Simulation summary

HSEsol+SOC run on La2ZrInO (lanthanum zirconium indium oxide) in P4/mmm, #123 finished: computed band gap Eg = 0.00 eV
DFT-PBEsol run on gallium orthoniobate (GaNbO4) in I-4, #82 finished: computed band gap Eg = 5.12 eV
HSEsol run on rock-salt zirconium mononitride in Fm-3m, #225, (111) in-plane biaxial strain of +3% finished: computed band gap Eg = 0.00 eV; vs measured: unstrained ZrN (Fm-3m): band gap 0 eV (a metal, no gap)
DFT-HSE06 run on BaSrPtCl (barium strontium platinum chloride) in P2_1/m, #11 finished: computed band gap Eg = 0.00 eV
DFT-HSE06 run on Mg3HgO4 in Pmm2 (remark: doubtful) finished: computed band gap Eg = 0.84 eV
HISS run on intermetallic Pd2InCu3 in P4/mmm, #123 finished: computed band gap Eg = 0.00 eV
HISS run on Cs2Cd2SnTe4 (cesium cadmium tin telluride) in C2/m, #12, under uniaxial strain of -3% in the [100] direction, other dimensions fixed finished: computed band gap Eg = 1.85 eV
HISS run on KCsBrI in R3m, #160 finished: computed band gap Eg = 5.23 eV
DFT-PBEsol run on Hg2BC2 in I4/mmm finished: computed band gap Eg = 0.00 eV
DFT (LDA) run on SnGe3SeTe3 in Pm, #6, ε_biax = -1.5% in the (001) plane, all other strains zero finished: computed band gap Eg = 0.00 eV
HSE12s run on YPt6B2 (yttrium platinum boride) in P6/mmm, #191 finished: computed band gap Eg = 0.00 eV
HSE12s+SOC run on Al2Cs2P2S in C2/m, #12, ε_biax = +2% in the (001) plane, all other strains zero finished: computed band gap Eg = 2.58 eV
DFT-HSE06 run on K2CdSnBr6 (potassium cadmium tin bromide) in R3, #146 finished: computed band gap Eg = 2.47 eV
HSEsol run on CaInVF6 in P312, -1.5% uniaxial strain along [0001] finished: computed band gap Eg = 3.17 eV
DFT-HSE06 run on Rb3LaBr6 in R-3 finished: computed band gap Eg = 5.72 eV
MS-PBEl run on NbW3Si8 (niobium tungsten silicide) in Pmmm, #47 finished: computed band gap Eg = 0.00 eV
optB88-vdW run on Tl3La3S3TeSe2 in Cm, #8 finished: computed band gap Eg = 1.74 eV
mBJ run on Al4AsSb3 in P3m1, #156, under uniaxial strain of +3% in the [0001] direction, other dimensions fixed finished: computed band gap Eg = 0.86 eV
DFT (LDA) run on gallia (Ga2O3) in R-3, #148, lattice fixed to that of Al2O3 finished: computed band gap Eg = 4.15 eV; vs measured: unstrained Ga2O3 (C2/m): band gap 4.9 eV (direct)
GAM run on intermetallic PdCuGa2 in Fm-3m, #225 finished: computed band gap Eg = 0.00 eV
DFT-HSE06 run on intermetallic ZrInAl2 in P4/mmm, #123 finished: computed band gap Eg = 0.00 eV
DFT-HSE06 run on CsSrGaCl6 (cesium strontium gallium chloride) in P312, #149 finished: computed band gap Eg = 5.14 eV
HSE12s run on ditantalum boride (Ta2B) in R3m, #160 finished: computed band gap Eg = 0.00 eV; vs measured: Ta2B (C16 (Al2Cu type), I4/mcm): band gap 0 eV (a metal, no gap)
DFT-HSE06 run on CdHgZn2Te4 (cadmium mercury zinc telluride) in I-4, #82 finished: computed band gap Eg = 1.33 eV